Simulation summary

Compound; Symmetry; Case; Functional; Remark; CBM effective mass [m_e]; experiment
Al3AsSb2; P3m1; -; GGA-PBEsol; -; 0.10; -
layered LiNbO2; -; -; vdW-DF-cx; -; 1.70; -
rock-salt CaS; Fm-3m; -; PBE+D3(BJ); -; 0.41; -
InScN2; R3m; -; DFT-LDA; -; 0.21; -
Li8TeS3; Pm-3m; -; DFT-LDA; -; 0.36; -
FeAs2; Pnnm; -1.5% uniaxial strain along [100]; DFT-LDA; doubtful: the gap is so narrow that the bands may be inverted; 1.61; -
Sr3Ga3SiGe2H3; R3; -; GGA-PBEsol; -; 0.27; -
Rb3VO8; I-42m; -; r²SCAN; -; 3.95; -
Na2HgO2; I4/mmm; -4.5% biaxial strain in the (001) plane; r²SCAN; -; 0.58; -
Sr3PbTe4; Pm-3m; -; WC; -; 0.14; -
B3 ZnO; -; uniaxially strained by -1.2% along [110]; GGA-PBE; -; 0.12; unstrained ZnO (P63mc): electron mass = 0.28 m_e (density-of-states)
BeMoO4; I-4; -; GGA-PBEsol; doubtful; 3.96; -
zinc-blende CdSe; -; ε_biax = +1% in the (001) plane, all other strains zero; RPBE; -; 0.06; CdSe (F-43m): electron mass = 0.119 m_e (film, doped, 10.5 nm, 4.2 K, cyclotron resonance)
AlB2N3; I-4m2; (100)-plane biaxial strain: +1%; GLLB-SC; -; 0.46; -
RbN3; R-3m; -; GGA-PBEsol; -; 0.97; -
half-Heusler HfPtGe; -; uniaxially strained by +1.6% along [001]; AM05; doubtful; 1.03; -
zinc-blende BeS; F-43m; at 9 gigapascals; PBE+D4; -; 0.35; -
InAl2As3; I-4m2; -; GGA-PBEsol; -; 0.07; -
K2PdF4; P4/mmm; -; r²SCAN; doubtful; 2.83; -
CuAu-type InGaP2; -; ε_biax = +2% in the (001) plane, all other strains zero; AM05; -; 0.07; InGaP2 (alloy, F-43m): electron mass = 0.092 m_e (film, optically detected cyclotron resonance)
RbO3Cl; R3m; -; GGA-PBEsol; -; 1.22; -
2H-SnS2; P-3m1; (0001)-plane biaxial strain: -2%; PBE+D3; -; 0.39; -
InAlN2; Pmc21; keeping the GaAlN2 lattice; GGA-PBE; -; 0.28; -
CsZnCl3; Pm-3m; -; WC; -; 0.20; -